Formula  Space group  System  Functional  Remark  Atomic volume [Å^3/atom]  lab value
Au  -  +0.8% uniaxial strain parallel to [001]  r2SCAN+D3(BJ)  -  17.5  unstrained Au (Fm-3m): volume = 16.96 Å³/atom (diffraction)
TmMo2Fe10  Immm  -  PBE  -  13.1  -
SnPbGe3SiN8  Pm  -  PET-OMat-S (machine-learned potential)  -  13.7  -
Sc12MnCoTe4  P-62m  -  PBEsol  -  20.9  -
ordered Na0.5Li0.5S  P3m1  biaxially strained by +0.5% in the (0001) plane  PBEsol+D3  -  18.6  -
YNbO4  I-4m2  biaxially strained by +2.4% in the (100) plane  MACE-MPA-0 (machine-learned potential)  -  15.8  unstrained YNbO4 (C2/c): volume = 12.22 Å³/atom (diffraction)
Ca2SnPCl3  P4/mmm  -  PET-MAD-S 1.6 (machine-learned potential)  -  26.7  -
FePd  Pm-3m  -  PBE  not the ground state  14.3  -
In2Ga2AlAs5  F222  ordered Imm2 structure with 0% unlike-atom pairs  GFN1-xTB (tight binding)  -  24.4  -
InAl2  I4/mmm  P = 4 GPa  PET-OMat-S (machine-learned potential)  -  19.0  -
Ba2ZrSnO6  P4/mmm  P = 10 GPa  PET-OMAD-S (machine-learned potential)  -  13.5  -
BaCaTiO4  I4mm  biaxially strained by +1.6% in the (100) plane  MACE-MPA-0 (machine-learned potential)  -  14.7  -
ordered Si0.5Ge0.5  P-3m1  biaxially strained by +3% in the (0001) plane  Tersoff (force field)  -  22.3  -
Mn3Co4  R-3m  -  MEAM (force field)  -  11.4  -
Pt6Si2Ge  P-6  -  PBEsol  -  14.6  -
SnBr4  P21/c  -  rev-vdW-DF2  -  36.4  volume = 38.96 Å³/atom (diffraction)
TiNbO4  I-4m2  -  PBE  -  12.6  -
Bi3SbSe3Te3  Cm  -  GFN1-xTB (tight binding)  -  27.8  -
BaRu2SnO6  P4/mmm  P = 8 GPa  PET-OMat-S (machine-learned potential)  -  12.2  -
SrCu2N2  P2/m  -0.75% biaxial strain in the (010) plane  PBEsol  -  13.5  -
NbW3Se5Te3  Cm  biaxially strained by +3% in the (100) plane  rev-vdW-DF2  -  24.4  -
Sn2PI  Pmc21  -0.75% biaxial strain in the (100) plane  rev-vdW-DF2  -  30.9  -
Co3NiAl4  R3  -0.5% uniaxial strain parallel to [11-20]  CHGNet 0.3.0 (machine-learned potential)  -  12.1  -
alpha-MoB2  -  -  LDA  -  8.5  volume = 8.36 Å³/atom (diffraction)
PbSi7C4Ge4  P3m1  -  rev-vdW-DF2  -  15.8  -
Rh  -  -  PBEsol  -  13.5  volume = 13.75 Å³/atom (diffraction)
ZnSnO3  C2/m  -  PET-OMat-S (machine-learned potential)  -  12.8  -
W2MoS9  Cmmm  -  PBE  -  28.0  -
Y2NiSi3  P6/mmm  -  PBE  -  18.5  -
cubic Y2O3  -  biaxially strained by -1.5% in the (001) plane  PET-OMat-S+D3(BJ) (machine-learned potential)  -  14.6  unstrained Y2O3 (Ia-3): volume = 14.91 Å³/atom (diffraction)
NiAgIn  P3m1  -  r2SCAN  -  16.4  -
CdZn2Te3  P63mc  -  revPBE  -  32.6  -